Calculated properties

formula	space group	case	functional	remark	result	measured
MoCo2Ni	I4/mmm	-	DFT (r2SCAN)	-	electronic density of states near the Fermi level (within about 0.2 eV) 1.081 states/eV per atom; average electron speed at the Fermi level 2.400 10⁵ m/s	-
Sn<sub>3</sub>AgAu<sub>3</sub>	Cm, #8	-0.5% biaxial strain in the (100) plane	TM	-	electronic density of states near the Fermi level (within about 0.2 eV) 0.357 states/eV per atom; avg. in-plane stress (+ = tension) -0.473 GPa	-
Nb<sub>2</sub>CSe<sub>2</sub>	R-3m, #166	-	rev-vdW-DF2	-	electronic density of states near the Fermi level (within about 0.2 eV) 0.221 states/eV per atom	-
Al<sub>2</sub>NiRu<sub>4</sub>W	R-3m, #166	+2.4% biaxial strain in the (10-10) plane	DFT (PBEsol)	-	electronic density of states near the Fermi level (within about 0.2 eV) 0.731 states/eV per atom; strain energy per atom 20.68 meV per atom; avg. in-plane stress (+ = tension) 9.947 GPa	-
Ga<sub>4</sub>Mn	Im-3m, #229	+2% biaxial strain in the (110) plane, other dimensions held	DFT (PBEsol)	not the ground state	electronic density of states near the Fermi level (within about 0.2 eV) 0.445 states/eV per atom; spin polarization near the Fermi level 47.90 %; largest local magnetic moment (spin contribution) 0.644 μB; MAE per atom (> 0 for easy axis) 0.002 meV per atom; magnetocrystalline anisotropy energy per unit volume (positive values favor an easy axis) 0.015 MJ/m³; orbital magnetic moment of the most magnetic element -0.007 μB	unstrained Ga4Mn (cubic PtHg4 type, Im-3m): ordered moment 0.8 μB (for Mn, 1.5 K, neutron powder diffraction)
Sn<sub>2</sub>InLu	P4/nmm, #129	+3% shear strain between [110] and [001]	DFT (PBEsol)	-	electronic density of states near the Fermi level (within about 0.2 eV) 0.432 states/eV per atom; strain energy per atom 1.585 meV per atom; τ 0.638 GPa	-
MoNi2Ga	P4/mmm	-	rMS-RPBEl	-	electronic density of states near the Fermi level (within about 0.2 eV) 0.798 states/eV per atom; average electron speed at the Fermi level 3.823 10⁵ m/s	-
NiPt<sub>4</sub>Fe<sub>4</sub>	I4/mmm, #139	-	DFT (r2SCAN)	-	electronic density of states near the Fermi level (within about 0.2 eV) 0.845 states/eV per atom; spin polarization near the Fermi level -64.94 %; largest local magnetic moment (spin contribution) 3.126 μB	-
Pb3Ge3Si2	R3m	-	EV93	-	electronic density of states near the Fermi level (within about 0.2 eV) 0.265 states/eV per atom	-
VSTe	P2/m, #10	-	hybrid DFT (HSE06)	-	electronic density of states near the Fermi level (within about 0.2 eV) 0.088 states/eV per atom; spin polarization near the Fermi level 44.75 %; largest local magnetic moment (spin contribution) 1.751 μB	-
NbHfSe<sub>2</sub>Te<sub>2</sub>	C2/m, #12	-0.5% biaxial strain in the (100) plane	SOGGA11	-	electronic density of states near the Fermi level (within about 0.2 eV) 0.481 states/eV per atom	-
In	I4/mmm	-	DFT (r2SCAN)	-	electronic density of states near the Fermi level (within about 0.2 eV) 0.389 states/eV per atom; average electron speed at the Fermi level 16.68 10⁵ m/s	-
ZrSe<sub>3</sub>	Cmcm, #63	-3% biaxial strain in the (010) plane, other dimensions held	optB88-vdW	-	electronic density of states near the Fermi level (within about 0.2 eV) 0.096 states/eV per atom	-
Zr2AuAl3	R-3m	-	DFT (PBEsol)	-	electronic density of states near the Fermi level (within about 0.2 eV) 0.724 states/eV per atom	-
Ga<sub>4</sub>ScYLa<sub>2</sub>	P4/mmm, #123	-	DFT-LDA	-	electronic density of states near the Fermi level (within about 0.2 eV) 0.614 states/eV per atom	-
Li<sub>3</sub>Dy<sub>3</sub>Si<sub>2</sub>Ge	P-62m, #189	on the lattice of Dy3Ag3Si2Ge	DFT (PBEsol)	-	electronic density of states near the Fermi level (within about 0.2 eV) 2.651 states/eV per atom; spin polarization near the Fermi level -89.27 %; largest local magnetic moment (spin contribution) 4.769 μB	-